Calculated properties

Formula	Space group	Case	Functional	Result	expt.
Y2Pt4ZnGa3	P-4m2	-2.4% uniaxial strain along [110]	r²SCAN	lattice constant a 4.028 Å; lattice constant c 11.13 Å; density 11.34 g/cm³; mean distance to the nearest neighbour 2.607 Å; shortest distance from Y to its first shell of neighbours 3.025 Å; longest distance from Y to its first shell of neighbours 3.470 Å	-
Ti-Cr-Pt compound Ti₂CrPt₉	P4/mmm	-	GGA-PBEsol	lattice constant a 3.887 Å; lattice constant c 11.67 Å; density 17.93 g/cm³; mean distance to the nearest neighbour 2.724 Å; shortest distance from Pt to its first shell of neighbours 2.703 Å; longest distance from Pt to its first shell of neighbours 2.781 Å	-
AsSe₂	C2/m	-	r²SCAN+D3(BJ)	lattice constant a 14.96 Å; lattice constant b 3.849 Å; lattice constant c 5.699 Å; density 5.066 g/cm³; mean distance to the nearest neighbour 2.374 Å; β of the conventional cell 111.5 °	-
Cd₇ZnSeTe₇	R3m	under biaxial strain of +1% in the (0001) plane	r²SCAN	lattice constant a 4.605 Å; lattice constant c 88.86 Å; density 5.571 g/cm³; mean distance to the nearest neighbour 2.778 Å; shortest distance from Zn to its first shell of neighbours 2.652 Å; longest distance from Zn to its first shell of neighbours 2.761 Å	-
cesium potassium thallium chloride (CsK₂TlCl₄)	P2/m	under biaxial strain of +0.5% in the (010) plane	r²SCAN	lattice constant a 7.957 Å; lattice constant b 4.549 Å; lattice constant c 8.083 Å; density 3.347 g/cm³; mean distance to the nearest neighbour 3.192 Å; shortest distance from K to its first shell of neighbours 3.119 Å	-
monoclinic Ca₂Nb₂O₇	-	-	r²SCAN	lattice constant a 7.677 Å; lattice constant b 5.484 Å; lattice constant c 13.43 Å; density 4.486 g/cm³; mean distance to the nearest neighbour 1.980 Å; β of the conventional cell 98.31 °	a = 7.697 Å (crystal structure determination, on the paper's own axes), density 4.39 g/cm³
Sr2CaIrS6	P21/c	-	r²SCAN	lattice constant a 5.708 Å; lattice constant b 7.664 Å; lattice constant c 11.48 Å; density 4.396 g/cm³; mean distance to the nearest neighbour 2.489 Å; β of the conventional cell 115.5 °	-
ordered Mg₀.₅Zn₀.₅Se	P3m1	uniaxially strained by +3% along [0001]	r²SCAN	lattice constant a 4.066 Å; lattice constant c 20.77 Å; density 4.148 g/cm³; mean distance to the nearest neighbour 2.506 Å; shortest distance from Mg to its first shell of neighbours 2.540 Å; longest distance from Mg to its first shell of neighbours 2.619 Å	-
tantalum molybdenum selenide (TaMo₄Se₁₀)	P1	-	r²SCAN+D3(BJ)	lattice constant a 5.791 Å; lattice constant b 6.656 Å; lattice constant c 8.847 Å; density 7.293 g/cm³; mean distance to the nearest neighbour 2.529 Å; shortest distance from Ta to its first shell of neighbours 2.556 Å	-
Ag₄TeO₄S	P2₁3	at a pressure of 20 GPa	r²SCAN	lattice constant a 8.153 Å; density 8.030 g/cm³; mean distance to the nearest neighbour 1.951 Å; shortest distance from O to its first shell of neighbours 1.449 Å; longest distance from O to its first shell of neighbours 1.471 Å; change in volume -18.61 %	Ag4TeO4S (P213) at ambient pressure: a = 8.626 Å (powder X-ray diffraction)
BaAs₂O₆	C2/c	uniaxially strained by +0.75% along [001]	HSE	lattice constant a 7.408 Å; lattice constant b 17.79 Å; lattice constant c 5.039 Å; density 4.935 g/cm³; mean distance to the nearest neighbour 1.848 Å; shortest distance from O to its first shell of neighbours 1.652 Å	-
MgHg₃S₂Se₂	R3m	under biaxial strain of +2% in the (0001) plane	r²SCAN	lattice constant a 4.338 Å; lattice constant c 40.59 Å; density 6.388 g/cm³; mean distance to the nearest neighbour 2.579 Å; shortest distance from Hg to its first shell of neighbours 2.588 Å; longest distance from Hg to its first shell of neighbours 2.701 Å	-
Ti-Co-Ag-In compound Ti₄Co₂AgIn₄	P2/m	under biaxial strain of +2.4% in the (001) plane	r²SCAN	lattice constant a 7.411 Å; lattice constant b 3.155 Å; lattice constant c 8.526 Å; density 7.313 g/cm³; mean distance to the nearest neighbour 2.579 Å; shortest distance from Ti to its first shell of neighbours 2.392 Å	-
Ta₂MoS₄Se₂	P6̄m2	under biaxial strain of +3% in the (0001) plane	r²SCAN+rVV10	lattice constant a 3.421 Å; lattice constant c 19.14 Å; density 6.369 g/cm³; mean distance to the nearest neighbour 2.514 Å; shortest distance from S to its first shell of neighbours 2.492 Å; longest distance from S to its first shell of neighbours 2.499 Å	-
calcium yttrium chromium oxide (Ca₃YCr₄O₁₂)	Pm	-	PBE+U	lattice constant a 5.325 Å; lattice constant b 7.549 Å; lattice constant c 5.491 Å; β of the conventional cell 90.80 °	-
Sr5S4Se	C2/m	-	HSE	lattice constant a 14.28 Å; lattice constant b 4.302 Å; lattice constant c 10.55 Å; density 3.802 g/cm³; mean distance to the nearest neighbour 3.018 Å; β of the conventional cell 119.5 °	-